{"compound": "Bh CoPt", "space_group": "P-6m2", "method": "PBEsol", "energy of formation [eV/atom]": -0.02, "measured": "CoPt (P4/mmm): formation enthalpy = -25 kJ/mol (thermochemical compilation)"}
{"compound": "Rb2BrI", "space_group": "P4/mmm", "method": "HSE03", "computed widest gap near the Fermi level [eV]": 4.868, "computed gap between filled and empty levels [eV]": 4.868}